PET-OMat-S (machine-learned potential) run on ZrMoN2 (P3m1) finished: elastic modulus C44 = 156.8 GPa, νH = 0.280, longitudinal acoustic velocity (polycrystalline average) = 7.395 km/s, transverse elastic wave velocity in the polycrystal = 4.086 km/s, Debye temperature from elastic constants = 604.6 K
PET-MAD-S 1.6 (machine-learned potential) run on ordered Ge1.5Si1.5N4 (R3) finished: G_Hill = 133.4 GPa, polycrystalline Young's modulus (Hill) = 338.5 GPa, elastic modulus C11 = 458.3 GPa, elastic modulus C12 = 152.1 GPa, elastic modulus C13 = 117.2 GPa, elastic modulus C33 = 503.5 GPa
r2SCAN run on PbZnTe2 (R-3m), at 2 GPa finished: volume per atom = 27.7 Å3/atom
PBEsol run on L12 MnPt3 (Pm-3m) finished: volume per atom = 14.5 Å3/atom; vs measured: volume = 14.83 Å³/atom (diffraction)
LDA run on ordered Rb0.5Na1.5O (P6/mmm) (remark: doubtful: it includes the strain energy of another functional's geometry) finished: E_form = -1.08 eV atom⁻¹
r2SCAN run on Y2O3 (P21/m) finished: electron effective mass = 0.97 m_e
HSE03 run on WO2, 2D sheet finished: computed smallest valence-to-conduction band gap at the same k-point = 2.534 eV
PBE+D3(BJ) run on GeMoN2F4 (Amm2) finished: volume per atom = 15.0 Å3/atom
PBE run on GaAlNP (R3m), at 10 GPa finished: lowest optical phonon frequency at Γ (imaginary shown as negative) = 111.6 cm⁻¹
r2SCAN run on Ca2CdGeO5 (Pmm2) finished: ρ_calc = 3.190 g/cm^3, average distance from each atom to its closest neighbor = 1.975 Å, lattice constant a = 3.262 Å, unit-cell parameter b = 9.059 Å, unit-cell parameter c = 6.081 Å, average Ca-site bond length (7 nearest neighbors) = 2.556 Å
PBE+D3(BJ) run on Sb2Se2Te (R3m), +2% biaxial strain in the (0001) plane finished: εzz (z normal to the (0001) plane) = -2.185 %
PET-OMat-S (machine-learned potential) run on Ru3Ni (Immm) (remark: without LO-TO splitting) finished: maximum zone-center phonon frequency (no LO-TO splitting) = 303 cm⁻¹